Calculated properties

Formula & Space group & Case & Method & Result & measured \\
\hline
CaPb$_{2}$F$_{6}$ & I4/mmm & - & HSE06 hybrid DFT & theoretical band gap 5.82 eV & - \\
La3Ge3Br2 & C2/m & - & r²SCAN+rVV10 & calculated density 6.05 g cm⁻³; energy relative to the most stable decomposition products -38 meV/atom; cohesive energy E$_{c}$ 4.91 eV per atom; electronic DOS g(E$_{F}$) 0.27 per eV per atom & - \\
Rb2InSbO3 & R3m & - & HSE06 hybrid DFT & theoretical smallest direct gap 1.86 eV; calculated density 4.51 g cm⁻³ & - \\
Nd$_{2}$SbTe$_{3}$ & Pccm & - & r²SCAN+rVV10 & calculated density 7.28 g cm⁻³; energy relative to the most stable decomposition products 6 meV/atom; electronic DOS g(E$_{F}$) 0.14 per eV per atom & - \\
half-Heusler LiMgSb & F$\bar{4}$3m & temperature: 300, grain: 50 & r2SCAN meta-GGA & lattice contribution to the thermal conductivity at room temperature, maximized over direction (Boltzmann equation, r2SCAN functional) 10.81 W/m·K; lowest directional κ$_{L}$ at room temperature (r2SCAN, phonon BTE) 10.81 W/m·K; ratio of largest to smallest principal lattice thermal conductivity at room temperature from the phonon Boltzmann equation at the r²SCAN level 1.00; Tr(κ$_{L}$)/3 of the isotopically pure material at room temperature (BTE, r2SCAN functional) 10.97 W/m·K; r2SCAN BTE mode-averaged phonon linewidth normalized by frequency at room temperature 1.6 %; mean free path above which phonons carry half of the heat at room temperature (Boltzmann transport, r²SCAN) 128.3 nm & - \\
Al$_{4}$SiC$_{4}$ & P6$_{3}$mc & - & r2SCAN meta-GGA & average volume per atom 11.2 Å^3/atom & volume = 11.20 Å³/atom (298 K, diffraction) \\
LiIn & Pm$\bar{3}$m & - & linear response in PBEsol & electron-phonon coupling strength 0.65 & - \\
Cu$_{3}$SbS$_{3}$ & R3m & element: Cu & PET-OMAD, harmonic (on a structure that the potential relaxed and DFT didn't) & frequency of the softest zone-centre optic mode with a machine-learning interatomic potential (negative when imaginary) 59 cm^-1; highest Γ-point phonon frequency without LO-TO splitting (machine-learning potential) 379 cm^-1; lowest phonon frequency at cell-doubling wavevectors from a machine-learning potential (negative if imaginary) 34 cm^-1; frequency of the most unstable phonon mode with a machine-learned interatomic potential (negative, or 0 if all modes are stable) 0 cm^-1; highest phonon wavenumber calculated with a machine-learning force field 392 cm^-1; average phonon frequency from a machine-learning interatomic potential 191 cm^-1 & - \\
Zr$_{4}$Sb$_{3}$ & I$\bar{4}$3d & - & PBEsol, at 300 K with vibrations & atomic volume at room temperature with phonon contributions (PBEsol) 22.48 Å^3/atom & - \\
ScPtZnAl & F$\bar{4}$3m & - & r2SCAN meta-GGA & average volume per atom 15.9 Å^3/atom & - \\
Br2O & I41/amd & - & r²SCAN+D4 & calculated density 4.06 g cm⁻³; energy relative to the most stable decomposition products 293 meV/atom & - \\
monazite-type BiAsO$_{4}$ & - & - & HSE06 hybrid DFT & theoretical band gap 4.82 eV & - \\